{"compound": "Sb2Se2Te", "space_group": "R3m", "system": "P substituting for Te, 1 in 7", "method": "PET-MAD-S 1.6 (machine-learned potential)", "remark": "doubtful: it includes the strain energy of another functional's geometry", "substitution energy [eV]": 0.62}
{"compound": "Mg2In", "space_group": "P-62m", "system": "Au substituting for Mg (12-fold site), 16.7% Au", "method": "r²SCAN+D3(BJ)", "density of states within about 0.4 eV of the Fermi level [states/eV per atom]": 0.331}
{"compound": "monoclinic Pt3Ge(010) surface", "space_group": "C2/m", "system": "7.8 Å film", "method": "PBE", "remark": "doubtful: it includes the strain energy of another functional's geometry", "surface energy [J/m²]": 1.68}
{"compound": "SnGeBi4Te8", "space_group": "C2/m", "method": "rev-vdW-DF2", "formation energy [eV per atom]": -0.22}
{"compound": "orthorhombic NbWMo2S8", "space_group": "Pmm2", "system": "neutral Nb on the Mo site (site 1 of 2), 24-atom cell, from the pure elements", "method": "rev-vdW-DF2", "formation energy [eV]": -0.56}
{"compound": "geikielite (MgTiO3)", "system": "(0001) surface plane, 4.6 Å film", "method": "PBEsol", "mean distance to the nearest neighbour [Å]": 1.899, "distance between the film's outermost nuclei [Å]": 3.093, "shortest distance between two atoms [Å]": 1.897}
{"compound": "tetragonal LaIrSi3", "space_group": "I4mm", "system": "neutral O interstitial, 25-atom cell, from the pure elements", "method": "SevenNet-l3i5 (machine-learned potential)", "formation energy [eV]": -2.29}
{"compound": "triclinic Zn10S6TeSe3", "space_group": "P1", "method": "PET-OMat-S+D3(BJ) (machine-learned potential)", "formation energy [eV per atom]": -0.74}
{"compound": "monoclinic HfVS4", "space_group": "P2/m", "system": "two-dimensional (2D) nanosheet, 1 layer", "method": "LDA", "net magnetic moment [μB per atom]": 0.14}
{"compound": "monoclinic ordered Bi2Se0.5S2.5", "space_group": "Pm", "method": "r²SCAN+D4", "theoretical band gap [eV]": 0.96}
{"compound": "monoclinic Zr2TiSe6", "space_group": "C2/m", "system": "Ta-for-Zr substitution, 1 in 6", "method": "r²SCAN+D3(BJ)", "substitution energy [eV]": 2.06}
{"compound": "trigonal HfTe2", "space_group": "P-3m1", "system": "neutral F interstitial, 27-atom cell", "method": "PBE+D3(BJ)", "largest shift of a host atom [Å]": 0.306}
{"compound": "trigonal Ba3Zr2TiO9", "space_group": "P-3m1", "method": "r2SCAN", "remark": "doubtful: it includes the strain energy of another functional's geometry", "formation energy [eV per atom]": -3.58}
{"compound": "CoAl6", "system": "(100)-oriented film, about 9 Å thick ({310} on the underlying cubic axes), with Cu for the outermost Al", "method": "PBE", "mean distance to the nearest neighbour [Å]": 2.500, "height between the outermost atoms [Å]": 6.634, "distance from a replaced site to the nearest atom of the rest of the film [Å]": 2.489}
{"compound": "MoCrC2", "space_group": "P63/mmc", "system": "Hf substituting for Mo, 1 in 8", "method": "r2SCAN", "density of states within about 0.4 eV of the Fermi level [states/eV per atom]": 0.383}
{"compound": "AuGa2", "system": "(111) film, about 14 Å thick", "method": "PBEsol", "work function [eV]": 4.27}
{"compound": "rhombohedral Li4AgInSn2", "space_group": "R-3m", "system": "Zn-for-Ag substitution, 1 in 4", "method": "PBEsol", "density of states within about 0.4 eV of the Fermi level [states/eV per atom]": 0.274}
{"compound": "B1 ZrC(001) surface", "system": "11.8 Å film", "method": "r2SCAN", "density of states within about 0.2 eV of the Fermi level [states/eV per atom]": 0.143}
{"compound": "LaTe3", "space_group": "Cmcm", "method": "LDA", "volume [Å³ per atom]": 31.2}
{"compound": "rutile SnO2", "space_group": "P42/mnm", "system": "N substituting for O, 1 in 16", "method": "PBE", "net spin moment of the cell [μB]": 1, "largest spin moment on one atom [μB]": 0.587}
{"compound": "K2PdF4", "space_group": "I4/mmm", "system": "(001) surface, 6.4 Å film", "method": "revPBE", "remark": "doubtful", "density of states within about 0.2 eV of the Fermi level [states/eV per atom]": 0.255}
{"compound": "beta-GaSe", "system": "two-dimensional (2D) nanosheet, 2 layers", "measured": "GaSe (P63/mmc): band gap 2.3 eV (film, 3 layers, 77 K, scanning tunnelling spectroscopy)", "method": "SCAN", "theoretical band gap [eV]": 1.91}
{"compound": "rhombohedral B6P(0001) surface", "space_group": "R-3m", "system": "7.9 Å film", "method": "LDA", "remark": "doubtful: it includes the strain energy of another functional's geometry", "surface energy [J/m²]": 3.05}
{"compound": "beta-ZrNCl", "method": "PBE+D3(BJ)", "mean electron effective mass [electron masses]": 0.85}